- Mg3AuGa2Al3 (P-62m): DFT (r2SCAN) density ρ 4.99 g/cm3, energy above the lowest-energy combination of other phases -19 meV per atom, E_coh 3.05 eV per atom, electronic density of states at the Fermi level N(E_F) 0.31 per eV per atom
- PbIn4Sr6 (P4/mmm): DFT (r2SCAN) cell volume per atom 36 A^3/atom
- RaSbO3 (Fm-3m): DFT (r2SCAN) low-frequency dielectric constant 61
- Cd4Li14O9 (C2/m): a calculation of effective masses (r²SCAN on HSE06's structure, without spin-orbit coupling) mean m* of the heavier charge carrier (r²SCAN) 0.73 m_e
- Na2(NO3)(OH) (Cm): the Bethe-Salpeter equation (on r²SCAN's bands) lowest singlet exciton binding energy from the Bethe–Salpeter equation 3.924 eV, first bright exciton energy above S_1 2177 meV, first bright exciton's total oscillator strength 0.62 per nm³, singlet–triplet exchange splitting of the lowest exciton 420.5 meV
- BaMgC2O6 (R-3): DFT (r2SCAN) density ρ 3.84 g/cm3, energy above the lowest-energy combination of other phases 2 meV per atom, E_coh 5.93 eV per atom; vs measured: BaMgC2O6 (norsethite): density 3.838 g/cm³ (298 K, X-ray cell volume)
- Pt3Hg2AgSe6 (P-3m1): DFT (r2SCAN) total magnetic moment per atom 0.0 μB/atom
- CaBeSi (P-6m2): DFT (r2SCAN) density ρ 2.24 g/cm3, energy above the lowest-energy combination of other phases 51 meV per atom, E_coh 3.89 eV per atom, electronic density of states at the Fermi level N(E_F) 0.35 per eV per atom
- Li4Ba3Sb4 (Immm): r²SCAN+rVV10 formation energy -1.1 eV per atom
- CdLi5 (P-62m): DFT (r2SCAN) intrinsic resistivity at 300 K 15 μΩ·cm
- MoZr6Sb2 (P-62m): DFT (r2SCAN) r2SCAN resistivity of a square wire of width 8 nm at 300 K 88.4 μΩ·cm
- BPS4 (I222): r²SCAN+rVV10 density ρ 2.17 g/cm3, E_coh 4.05 eV per atom; vs measured: density 2.12 g/cm³ (α, orthorhombic, calculated from measured lattice parameters, X-ray)
- Sn2Li2Te3 (R-3m): r²SCAN+rVV10 cell volume per atom 28 A^3/atom
- IrBa3N3 (P6_3/m): r²SCAN+rVV10 total magnetic moment per atom 0.0 μB/atom
- Li2Si3O7 (Pbcm): DFT (r2SCAN) optical permittivity ε_opt 2.37
- GeTe (Pnma): r²SCAN+rVV10 with independent particles and G0W0's gap high-frequency dielectric constant ε_∞ in the independent-particle approximation 16.67; vs measured: GeTe (R3m): electronic permittivity 36 (295 K)
- AlOsW (P4/nmm): DFT (r2SCAN) cell volume per atom 15 A^3/atom
- RhSr3Si (P4/nmm), wavelength: 633, thickness: 10: DFT-PBEsol minimum plasma energy over polarizations 1.51 eV, ω_p,mid/ω_p,max (principal values) 1, reflectivity R(λ = 633 nm) 61 %, −Re(ε)/Im(ε) at a wavelength of 633 nm 0.72, CIELAB L* 79, CIELAB red–green component 0.00
- LaSbO3 (I4mm): derived from G0W0 from r²SCAN calculated G0W0 band gap 3.28 eV
- Au2Sr (Imma): r²SCAN+rVV10, from the optical spectrum intraband plasma energy ħω_p 4.73 eV
- Cd2BiHoO6 (R3), gap: HSE06, wavelength: 589, thickness: 500: PBE with independent particles and HSE06's gap, where absorption reaches 1 per μm photon energy at which the absorption coefficient reaches 1 μm⁻¹ 3.19 eV
- Tl2TiF6 (P-3m1): DFT (r2SCAN) cell volume per atom 16 A^3/atom
- double perovskite TaScBa2O6 (Fm-3m): hybrid DFT (HSE06) cell volume per atom 14 A^3/atom
- HfSiO4 (I4_1/amd): DFT (r2SCAN) average electron effective mass 2.53 m_e
- Lu2LiO2N (P-3m1): DFT (r2SCAN) total magnetic moment per atom 0.0 μB/atom
- Pb2CO3F2 (C2), wavelength: 1064: at 1064 nm, r²SCAN carried to HSE06's gap by Miller's rule largest phase-matchable effective SHG coefficient at 1064 nm 4.76 pm/V, squared phase-matched non-linear coefficient over refractive index cubed at 1064 nm 3.29 pm²/V², powder SHG coefficient at 1064 nm 3.92 pm/V, d_max at 1064 nm for E(2ω) ∥ E(ω) 7.84 pm/V
- AuBe (P213): anisotropic Eliashberg theory in PBEsol superconducting critical temperature T_c (anisotropic Migdal–Eliashberg) 3.5 K; vs measured: superconducting temperature 3.2 K (by electrical resistivity, on a polycrystal)
- SnS (C2/m): a calculation of effective masses (r²SCAN on HSE06+D3's structure, without spin-orbit coupling) ⟨m_h*⟩ 0.26 m_e, DOS effective mass of electrons m_de 0.36 m_e, m*_e along the lightest axis 0.08 m_e, heaviest principal electron mass 0.86 m_e, energy separation to the next conduction band at the CBM 2.54 eV, hole density-of-states effective mass 0.47 m_e; vs measured: SnS (orthorhombic, Pnma): hole mass 0.95 m_e (density-of-states), electron mass 0.45 m_e (density-of-states)
- Ag3Rb2CsAs2 (R-3m): hybrid DFT (HSE06) calculated direct gap E_g^dir 1.85 eV
- V2UO8 (C2/m), non-spin-polarized: r²SCAN+rVV10 calculated band-gap energy 1.6 eV
- InTlPo (P3m1): r²SCAN+rVV10 cell volume per atom 34 A^3/atom
- Fe2Li3O5 (C2/m): r²SCAN+U density ρ 4.11 g/cm3, energy above the lowest-energy combination of other phases 8 meV per atom